- trigonal SnTe2 in P-3m1, neutral tellurium vacancy (V_{Te}), 27-atom cell, Te-rich: HSE06 (remark: doubtful: it includes the strain energy of another functional's geometry) formation enthalpy 0.19 eV
- orthorhombic Ti5WRu6 in Immm: HISS average volume per atom 14.2 Å3/atom
- cubic HfFe5 in F-43m: RPA@PBEsol (remark: doubtful: it includes the strain energy of another functional's geometry) E_form -0.16 eV per atom
- Fe3Co5 in R-3m, neutral Co vacancy (next to 8 Co), 32-atom cell, Fe-rich: PBEsol formation enthalpy 1.49 eV
- rhombohedral TaNbV2O6 in R3: r²SCAN a 5.135 Å, cell length c 14.57 Å
- Nb3W4 in R-3m, neutral W-on-Nb antisite (next to 4 Nb and 4 W), 28-atom cell: PBEsol mean density of states in a window of roughly ±0.4 eV centred on E_F 0.518 states/eV per atom
- tetragonal Rb4OBr2 in I4/mmm, (100)-oriented surface, 8.1 Å film: HSE06 calculated lowest direct bandgap 1.481 eV
- tetragonal Ti2Ag3 in P4/nmm, (100)-oriented surface, 10.0 Å film: PBEsol mean density of states in a window of roughly ±0.2 eV centred on E_F 0.893 states/eV per atom, spin polarization near the Fermi level 1.71 %, maximum local spin moment 1.207 Bohr magnetons
- orthorhombic SnSi4C in Imm2: PET-MAD-S 1.6 (machine-learned potential) E_form 0.34 eV per atom
- inverse Heusler Fe2CoSi in F-43m, (110)-oriented surface, 3.9 Å film: HISS calculated band gap 0.00 eV
- monoclinic Ca2AgAu3Ge2S4Se4 in P2: TM (remark: doubtful: it includes the strain energy of another functional's geometry) E_form -0.59 eV per atom
- tetragonal CsSn2Br5 in I4/mcm: HSE06 crystal density 4.330 g cm⁻³, mean distance to the closest neighbouring atom 2.905 Å, a 8.589 Å, cell length c 16.01 Å, average bond length from Cs to its 10 closest atoms 3.845 Å; vs expt.: a = 8.483, c = 15.28 Å (diffraction)
- monoclinic Ta5Mo2 in C2/m, (001)-oriented surface, 21.5 Å film: r²SCAN+SOC vacuum work function 3.76 eV
- monoclinic Pt2Cu3Al4 in P2/m, neutral copper vacancy (V_{Cu}) (next to 5 Al, 2 Cu and 3 Pt), 36-atom cell, from the pure elements: r²SCAN+SOC (remark: doubtful: it includes the strain energy of another functional's geometry) formation enthalpy 0.44 eV
- tetragonal PdSe in P42/m, zirconium substitutional on palladium (Zr_{Pd}) (site 2 of 3), 1 in 16: PBEsol energy of substitution -1.99 eV
- tetragonal WPt5Cu4 in P4/mmm, (101)-oriented surface, 10.9 Å film: BEEF-vdW (remark: doubtful: it includes the strain energy of another functional's geometry) surface energy γ 1.87 J/m2
- NiCu3 in P4/mmm, (110) surface, 7.1 Å film: mBEEF (remark: doubtful: it includes the strain energy of another functional's geometry) surface energy γ 1.66 J/m2
- HfPdCuSi2 in I-4m2: PET-OMat-S (machine-learned potential) B_0 155 GPa
- orthorhombic LaMn2SiN in Cmcm, (100)-oriented surface, 7.6 Å film: r²SCAN (remark: not the ground state; doubtful: it includes the strain energy of another functional's geometry) surface energy γ 1.62 J/m2
- BaCuCrTe3 in P21/m: r²SCAN total magnetic moment per atom 0.50 Bohr magnetons per atom
- tetragonal Pt2Ni2GeTi in P4mm: TPSS (remark: doubtful: the average over energy may be far from the value at the Fermi level itself, and can even change the other way) mean density of states in a window of roughly ±0.4 eV centred on E_F 0.460 states/eV per atom
- orthorhombic LaAsTe in Pnma: MACE-MPA-0 (machine-learned potential) E_form -1.33 eV per atom
- Ba3LaTi4O12 in P4/mmm, neutral Ba vacancy (site 2 of 3), 40-atom cell, from the pure elements: MACE-MPA-0 (machine-learned potential) formation enthalpy 4.04 eV
- orthorhombic NiYb in Pnma, (010)-oriented surface, 9.7 Å film: r²SCAN vacuum work function 3.25 eV
- 4H-NbSe2, bromine substitutional on selenium (Br_{Se}) (site 1 of 4), 1 in 24: LDA (remark: doubtful: it includes the strain energy of another functional's geometry) energy of substitution -0.80 eV
- cubic Y4AsSe3 in Pm-3m: N12 mean density of states in a window of roughly ±0.4 eV centred on E_F 0.460 states/eV per atom
- trigonal TiTaW in P3m1, manganese substitutional on tantalum (Mn_{Ta}), 1 in 9: r²SCAN+rVV10 mean density of states in a window of roughly ±0.4 eV centred on E_F 1.038 states/eV per atom
- HfSi2, (0001)-oriented film, about 11 Å thick, with V for the outermost Hf: HSEsol calculated band gap 0.00 eV
- monoclinic Si4CGe3 in Cm: vdW-DF3-opt1 average volume per atom 18.3 Å3/atom
- tetragonal Fe4Pt2Ni in I4mm: r²SCAN-L total magnetic moment per atom 1.67 Bohr magnetons per atom
- Pt2Al3 in P-3m1, (11-20) surface, 8.4 Å film: r²SCAN+rVV10 mean density of states in a window of roughly ±0.2 eV centred on E_F 0.259 states/eV per atom
- Sc4ZrCu5 in P4/mmm: PBEsol B_0 103 GPa